Simulation summary

When Sn3GeO8 [Cmmm] is calculated with LDA, the volume is 11.0 Å³/atom.
We ran PET-OMAD-S (machine-learned potential) on HK [Fm-3m, #225] and found that its volume is 22.0 Å³/atom. In the lab, it shows a volume of 23.15 Å³/atom (diffraction).